PET-OMat-S (machine-learned potential) run on SnPb₂MgSe₄ in C2/m (remark: without LO-TO splitting) finished: ω_max(Γ) = 184 1/cm
SevenNet-0 (machine-learned potential) run on Cd3Hg2SeTe4 in R3m finished: C44 = 8.42 GPa, νH = 0.373, polycrystalline longitudinal elastic wave velocity vl = 2.779 km s⁻¹, transverse acoustic velocity vT in polycrystalline form = 1.249 km s⁻¹, Debye characteristic temperature from elastic data = 127.8 K
r2SCAN run on KLiTe in Pnma finished: electron band mass = 0.26 m0
HSE06 run on HgCuAgSiS₄ in I4̄ finished: calculated direct band gap = 1.551 eV
PBEsol run on TiNbMoRu in F-43m finished: C44 = 78.87 GPa, νH = 0.313, polycrystalline longitudinal elastic wave velocity vl = 6.250 km s⁻¹, transverse acoustic velocity vT in polycrystalline form = 3.263 km s⁻¹, Debye characteristic temperature from elastic data = 438.4 K
SevenNet-0 (machine-learned potential) run on Sr₅Sb₂OTe in P4/mmm finished: lowest optical phonon frequency at Γ (imaginary shown as negative) = 20.76 1/cm
optB88-vdW run on HfTe₂ in P6₃mc, +2% biaxial strain in the (0001) plane, other dimensions held finished: DOS within ~0.2 eV of EF = 0.170 states/eV per atom, strain energy per atom = 7.603 meV atom⁻¹, average in-plane stress (tensile positive) = 1.841 GPa
vdW-DF run on ScSeF in C2/m finished: cell volume per atom = 19 Å³ per atom
SevenNet-0 (machine-learned potential) run on Pd₅GeP in P4/mmm finished: K0 = 163 GPa
TASK run on HfAs2O6F2 in P-3m1 (remark: doubtful) finished: harmonic mean of the directional hole effective masses = 2.413 m0
PBEsol run on orthorhombic AlYO₃, at 6 GPa finished: cell volume per atom = 10 Å³ per atom; vs expt.: AlYO3 (P63/mmc) at ambient pressure: volume 12.34 Å³/atom (diffraction)
PBEsol run on Ir3SnPb2 in R32 finished: calculated electronic band gap = 0.0 eV